Computed values

## Hg1 N3 in P21/c, 2 GPa
HSE06+D3 results
volume: 15.8 Å³ per atom

## As1 Ge1 Hg1 P1 Sn1 in Pm
HSE results
volume: 25.2 Å³ per atom

## PdCoO2 delafossite
r²SCAN results
volume: 10.3 Å³ per atom

## Mg2PN3 in Cmc21, -2.4% uniaxial strain along [010]
HSE results
volume: 10.6 Å³ per atom
lab value: unstrained Mg2PN3 (Cmc21): volume = 10.87 Å³/atom (diffraction)

## A15 Mo3Ge in Pm-3n, 3 GPa
r²SCAN results
volume: 14.9 Å³ per atom

## Ag2 Al1 Cl6 Fe1 I2 in P1, NM calculation
GGA-PBEsol results
volume: 29.0 Å³ per atom

## C14H24N2NiO15P4 in C2/c
rVV10 results
volume: 9.4 Å³ per atom
lab value: volume = 9.56 Å³/atom (293 K, diffraction)

## Hg2 Mg2 Sr1 in I4/mmm
HSE results
volume: 26.9 Å³ per atom

## Pb3 Sn1 Te4 in C2/m, ε_biax = +1% in the (001) plane
r²SCAN results
volume: 34.7 Å³ per atom

## C3 Y4 in I-43d, 1.5 GPa
r²SCAN results
volume: 17.2 Å³ per atom

## Cu1 In1 Mg1 Te3 in Cm
N12 results
volume: 31.0 Å³ per atom

## Be1 Pb4 S5 in R-3m
GGA-PBEsol results
volume: 22.7 Å³ per atom